DFT results

crystal; symmetry; method; remark; net magnetic moment μ [μ_B/atom]; measured
GdPt; Pnma; RPBE; -; 3.58; saturation moment per atom 3.35 μB (polycrystal, 4.2 K, spontaneous magnetization)
thortveitite-type Mn2P2O7; C2/m; r2SCAN+D3; "D3 may have made this false; in its own antiferromagnetic order"; 0.00; -
cubic Laves phase NbCr2; -; SCAN; -; 0.00; -
trigonal Cr2N; P-31m; PBE0; in its own antiferromagnetic order; 0.00; -
cubic USi3; Pm-3m; rVV10; -; 0.00; -
CaTi2O4-type MgCr2O4; -; LAK; in its own antiferromagnetic order; 0.00; -
cubic Ni2ZrAl; Fm-3m; LAK; in its own antiferromagnetic order; 0.00; -
C14 Laves phase NbFe2; P6_3/mmc; vdW-DF3-opt2; -; 0.14; -
D022 VNi3; -; OFR2; -; 0.00; -
tetragonal GdVO4; I4_1/amd; GGA-PBEsol; in its own antiferromagnetic order; 0.00; -
CrBr3; R-3; GGA-PBEsol; -; 0.75; saturation moment per atom 0.7125 μB (single crystal, 2 K, magnetometry)
Ti2AlC MAX phase; P63/mmc; revTPSS; -; 0.00; -
orthorhombic Rb2CuCl4; Cmce; HSE06 hybrid DFT; -; 0.14; -
cubic Pt; Fm-3m; BLYP; -; 0.00; -
CuAl2O4 spinel; -; HSE06+D3; in its own antiferromagnetic order; 0.00; -
orthorhombic VAu2; Cmcm; revTPSS; in its own antiferromagnetic order; 0.00; -
GdFe3(BO3)4; R32; PBE+D3; "D3 may have made this false; in its own antiferromagnetic order"; 0.00; -
orthorhombic Ruddlesden–Popper La4Ni3O10; Cmce; PBE+D3; in its own antiferromagnetic order; 0.00; -
cubic Laves phase HfV2; -; BLYP; -; 0.00; -
Cr23C6; Fm-3m; optB88-vdW; -; 0.00; -
full-Heusler Ni2VSn; -; revPBE; in its own antiferromagnetic order; 0.00; -
monoclinic KEuPSe4; P2_1/m; r2SCAN+D3; -; 1.00; -
trirutile NiTa2O6; -; B3LYP; in its own antiferromagnetic order; 0.00; -
pyrite-type MnTe2; Pa-3; SCAN; in its own antiferromagnetic order; 0.00; -